1. AlZnSrBa [R3m, No. 160]: MACE-MPA-0 (machine-learned potential) (remark: doubtful: it relaxed to a cell whose proportions differ from the given one's by over 8%) B0 15 GPa
2. IrKCs2F6(110) [Fm-3m, No. 225], 6.4 Å thick film: GGA-PBEsol E_vac − E_CBM 1.62 eV
3. Ga4CaSr [F-43m, No. 216], Na_Sr defect, 25% Na-doped: HSE electronic density of states near the Fermi level (within about 0.4 eV) 0.394 states/eV per atom
4. Pt5Rh6Ta(010) [Cmmm, No. 65], 11.6 Å thick film: HSE (remark: doubtful: it includes the strain energy of another functional's geometry) surface energy σ 2.16 J/m2
5. Ag2MgAsS4 [I-4, No. 82], neutral V_As defect, 32-atom simulation cell: r²SCAN average outward relaxation of the first-neighbor shell around the defect -0.142 Å, maximum host-atom displacement 0.869 Å
6. Ti3SiO8 [Cm, No. 8], neutral V_O defect (site 6 of 8), 36-atom simulation cell: r²SCAN+rVV10 total magnetization of the cell 2 Bohr magnetons, maximum atom-resolved spin moment 0.361 Bohr magnetons
7. Al3InP3As [Pmm2, No. 25], neutral V_P defect (site 3 of 3), 64-atom simulation cell: optB88-vdW total magnetization of the cell 1 Bohr magnetons, maximum atom-resolved spin moment 0.135 Bohr magnetons
8. NiIrBaSi2(100) [I-4m2, No. 119], 4.0 Å thick film: HSE work function φ 4.24 eV
9. WHfSi [Pnma, No. 62], Ni_W defect, substitution level 1/8: GGA-PBEsol substitution energy 0.21 eV
10. Zn4KP3 [R-3m, No. 166], Hg_Zn defect (4-fold site), substitution level 1/16: r²SCAN+D4+SOC (remark: doubtful: it includes the strain energy of another functional's geometry) substitution energy 0.90 eV
11. Al2In [P-3m1, No. 164]: GGA-PBEsol electronic density of states near the Fermi level (within about 0.4 eV) 0.423 states/eV per atom
12. Zr3Ga3Al [C2/m], (100) surface, 9.7 Å film: r²SCAN average nearest-neighbor distance 2.660 Å, film thickness measured between the outermost atomic centers 9.410 Å, shortest nearest-neighbor distance 2.489 Å
13. RuTi2Sr3O9 [P-3m1, No. 164]: PBEsol+DMFT max. long-lived d moment (PM state) 1.592 Bohr magnetons, maximum instantaneous local moment of a d shell 2.003 Bohr magnetons
14. ZnRh2Ir [I4/mmm, No. 139]: PET-OMAD-S (machine-learned potential) elastic stiffness constant C44 168.4 GPa, Poisson's ratio (Voigt–Reuss–Hill average) 0.270, longitudinal acoustic velocity (polycrystalline average) 5.449 km/s, vt (polycrystal) 3.060 km/s, θD^el 425.9 K
15. HgRbBr3 [C2/m, No. 12]: PET-OMat-S (machine-learned potential) formation energy -1.13 eV per atom
16. Cu3Nb4 [Cmmm, No. 65], Hf_Nb defect (15-fold site), substitution level 1/16: HSE substitution energy -0.37 eV
17. V [Im-3m], Sn substituting for V, 1 in 32: PET-MAD-S 1.6 (machine-learned potential) substitution energy -0.56 eV
18. Ag5Au(110) [P4/mmm, No. 123], 8.2 Å thick film: PET-OMAD-S (machine-learned potential) surface energy σ 1.17 J/m2
19. CrLa2O6(001) [C2/c, No. 15], 8.0 Å thick film: HSE computed minimum direct energy gap 3.672 eV [experiment: bulk CrLa2O6 (C2/c): band gap 2.39 eV (powder, diffuse reflectance absorption edge)]
20. RhLiRb2H6 [P-3m1, No. 164]: r²SCAN a-axis lattice constant 5.963 Å, length of lattice vector c 4.897 Å
21. Nb3Mo3Al2C4 [P3m1], neutral C vacancy (site 4 of 4), 48-atom cell, from the pure elements: r²SCAN formation energy 0.01 eV
22. ZnAl4As4Se [R3m]: vdW-DF3-opt2 directionally averaged hole effective mass (harmonic mean) 0.277 m₀
23. HfTaSe2Te2 [Cm], sheet, 1 layer: optB86b-vdW (remark: doubtful) work function φ 4.59 eV
24. Cu3CaO4 [Cmmm, No. 65], Y_Ca defect, substitution level 1/4: r²SCAN+D3(BJ) substitution energy -1.58 eV
25. Ga3PAs2 [C2, No. 5]: vdW-DF-cx computed band-gap energy 0.90 eV
26. Ni7Pd3(110) [C2/m, No. 12], 10.4 Å thick film: HSE electronic density of states near the Fermi level (within about 0.2 eV) 0.275 states/eV per atom, near-EF spin polarization -21.34 %, maximum atom-resolved spin moment 1.248 Bohr magnetons
27. Al4GaP2As3 [R3m, No. 160]: DFT-LDA (remark: doubtful: it includes the strain energy of another functional's geometry) formation energy -0.48 eV per atom
28. Zr5C2N3 [I4/mmm, No. 139]: r²SCAN+rVV10 electronic density of states near the Fermi level (within about 0.2 eV) 0.254 states/eV per atom
29. ZnN2H4Te [P21, No. 4], neutral V_H defect (site 1 of 4), 32-atom simulation cell, with respect to the elemental phases: optB88-vdW (remark: doubtful: it includes the strain energy of another functional's geometry) formation energy 1.67 eV
30. stannite copper zinc germanium sulfide, Si_Zn defect, substitution level 1/4: GGA-PBEsol computed energy of the lowest unoccupied state relative to the highest occupied state 0.000 eV
31. PdZr3Hf3Sb2 [P31m, No. 157], neutral V_Hf defect, 27-atom simulation cell: r²SCAN electronic density of states near the Fermi level (within about 0.4 eV) 0.717 states/eV per atom
32. SnHfO4, (001) film, film thickness ~10 Å, plane indexed on the ordered lattice: HSE computed band-gap energy 3.99 eV